Simulation summary

Crystal  Space group  Case  expt.  Method  Remark  Theoretical band-gap energy [eV]
IrNi3Ru6Al2  P3m1  -  -  DFT (LDA)  -  0.00
Ag  -  biaxially strained by -1.5% in the (110) plane  unstrained Ag (Fm-3m): band gap = 0 eV (a metal, no gap)  WC  -  0.00
C32H30O8S2  P-1  at p = 0.5 GPa  -  PBEsol+D3(BJ)  -  0.70
CuS2O7  P-1  -  -  DFT-HSE06  -  4.00
NiCo2  Fd-3m  -  -  PBEsol+SOC  -  0.00
ordered Mn2HgS2.5Se0.5  P3m1  -  -  HSEsol  -  1.01
C28H24N2O4S4  P-1  at p = 1.5 GPa  -  HSE06+D3(BJ)  doubtful: the cell isn't fully relaxed  1.67
cubic Laves phase ZrCr2  -  -  -  DFT-r2SCAN  -  0.00
Ca2MnSe3  Cmcm  non-spin-polarized  -  DFT-r2SCAN  -  0.00
C4H16Cl4FeN2  P21/c  at 2 GPa  -  HSE06+D3(BJ)  -  3.63
ordered Hg0.25Zn0.75Te  I-42m  -  -  r²SCAN0  -  2.51
BiSeBr  P6_3mc  -  BiSeBr (Pnma): band gap = 1.5 eV (experimental value quoted from Springer Materials)  HSE06+D3  -  1.96
PbZrO3  R-3c  -  -  DD-r²SCANH  -  4.38
ZrCu2Sb  P6_3/mmc  -  -  HSE12  -  0.00
TiGe2  I4/mmm  at the lattice parameters of WGe2  unstrained TiGe2 (Fddd): band gap = 0 eV (metallic, no gap)  SCAN  -  0.00
Zr2PtNiSi4  Pm  -  -  AM05  -  0.00
LiLa2NbO6  P21/c  -  -  B1WC  -  4.95
C2MgN2Se2  P2_1/c  -  -  HSE06+D3(BJ)  -  3.97
Ta2O5  P-1  at the lattice parameters of V2O5  unstrained Ta2O5 (phase not stated): band gap = 4.2 eV (300 K)  M06  -  5.59
C6H12O6Re2S2  P-1  at p = 4 GPa  -  rVV10  -  1.77
MgPb3S3Se  Pmmm  -  -  DFT-HSE06  -  0.37
Ni5PtSi3  Amm2  -  -  DFT-r2SCAN  -  0.00
Ba3NaMg4  P4/mmm  -  -  DFT-PBEsol  -  0.00
beta-Co  -  [001] axis strained uniaxially by -1%  unstrained Co (A1, Fm-3m): band gap = 0 eV (metallic, no gap)  HISS  -  0.00
C6Cl4Te6Ru2  C2/m  at 2 GPa  -  r²SCAN+rVV10  -  1.16
Hf2Pt2S3Se5  P3m1  -  -  rev-vdW-DF2  doubtful: the gap is so narrow that the bands may be crossed or inverted  0.10
Y2TaMoCSi2  Cm  -  -  MN15-L  -  0.00
TaMnIr2  P4/mmm  ↑↑↓ spin order  -  r²SCAN+SOC  -  0.00
Y2O3  Pbcn  -  Y2O3 (cubic, Ia-3): band gap = 5.6 eV  DFT-r2SCAN  -  4.90
Sr6AgIn  I4/mmm  -1.5% uniaxial strain along [110]  -  DFT-r2SCAN  -  0.00
NiCuIn2  P-6m2  -  -  HISS  -  0.00
Ba2UMnS6  Fm-3m  +1.5% [110] uniaxial strain, lateral dimensions fixed  -  HISS  -  1.16